DFT results

formula  symmetry  system  functional  remark  volume [Å³ per atom]  measured
monoclinic C2H8FN4O4P  Cc  uniaxial strain ε = -1.5% along [001]  rVV10  doubtful: the cell isn't fully relaxed  9.3  unstrained C2H8FN4O4P (Cc): volume 9.40 Å³/atom (120 K, diffraction)
high-temperature hexagonal barium aluminate  -  +2.4% equibiaxial strain in (0001)  r2SCAN  -  15.5  unstrained BaAl2O4 (P6322): volume 14.82 Å³/atom (diffraction)
monoclinic MoKRbCl4Br2  C2  uniaxial strain ε = +2.4% along [001]  PBEsol  -  28.1  -
monoclinic CoZr2Ge2  C2/m  external pressure of 5 GPa  r2SCAN  -  16.3  -
orthorhombic Co12Ti3Ta  Immm  external pressure of 1.5 GPa  PBEsol  -  11.4  -
orthorhombic vanadium monoselenide (VSe)  Cmcm  -  PBEsol  -  16.8  VSe (P63/mmc): volume 16.59 Å³/atom (diffraction)
orthorhombic AuCu5Co4Hf6  Amm2  -  PBEsol  -  15.2  -
C2GeSi  R3m  -  GFN1-xTB (tight binding)  -  12.6  -
trigonal AlCuNiTi  P-3m1  -  r2SCAN  -  13.5  -
rhombohedral SnB2VO6  R-3  -  r2SCAN  -  10.8  -
thortveitite-type scandium disilicate  -  external pressure of 10 GPa  HSE06  -  10.9  Sc2Si2O7 (C2/m) at ambient pressure: volume 11.47 Å³/atom (diffraction)
nine-layer rhombohedral barium ruthenate  -  uniaxial strain ε = -0.75% along [1-100]  r2SCAN  -  13.7  unstrained BaRuO3 (R-3m): volume 13.78 Å³/atom (diffraction)
tetragonal CSn4  I41/amd  -  PET-OMAD-S (machine-learned potential)  -  26.0  -
monoclinic ordered Zn0.25Hg0.75P2  C2/m  -  rVV10  -  21.9  -
tetragonal Pt3RuZr2Si4  P-4m2  -  MS-PBEl  -  15.9  -
rhombohedral RhYH6  R-3m  -  r2SCAN  -  8.2  -
orthorhombic CoW2Ta3  Cmmm  -  PBEsol  -  15.8  -
cubic cadmium oxide (CdO)  Fm-3m  -1% equibiaxial strain in (001)  vdW-DF3-opt2  -  13.2  unstrained CdO (Fm-3m): volume 12.95 Å³/atom (diffraction)
Mg4La4BiAs3O2  Amm2  -  HSE06  -  21.3  -
hcp iron  P63/mmc  -  LDA  -  9.6  Fe (Im-3m): volume 11.84 Å³/atom (diffraction)
triclinic C9H5N  P-1  +0.75% equibiaxial strain in (001)  PET-OMAD-S+D3(BJ) (machine-learned potential)  -  10.5  unstrained C9H5N (P-1): volume 11.28 Å³/atom (120 K, diffraction)
half-Heusler NiScSb  -  -  SevenNet-0 (machine-learned potential)  -  19.1  -
C18H4Cl4N4S4  P-1  at 1.5 GPa  PET-MAD-S 1.6+D3(BJ) (machine-learned potential)  -  12.4  C18H4Cl4N4S4 (P-1) at ambient pressure: volume 13.47 Å³/atom (93 K, diffraction)
monoclinic Al5S6  C2/m  -  PET-OMat-S (machine-learned potential)  -  17.8  -
hexagonal dimanganese nitride (Mn2N)  P63/mmc  -  HISS  -  8.6  -
orthorhombic Sn3S  Pmm2  -  PET-OMAD-S (machine-learned potential)  -  25.8  -
trigonal barium digermanide (BaGe2)  P-3m1  -  PBEsol  -  26.9  BaGe2 (I41/amd): volume 27.93 Å³/atom (diffraction)
monoclinic In2Au4Ba3  C2/m  uniaxial strain ε = -0.8% along [010]  PET-OMAD-S (machine-learned potential)  -  28.1  -
orthorhombic Ni2Pd4VTa  C222  -  PBEsol  -  13.5  -
trigonal Cd2Mg2SSe3  P3m1  -  HSE06  -  26.7  -
orthorhombic Sn4SbAs2  Fmm2  -  PET-OMat-S (machine-learned potential)  -  31.5  -
cubic AlPtSr  P213  -  r2SCAN  -  25.2  -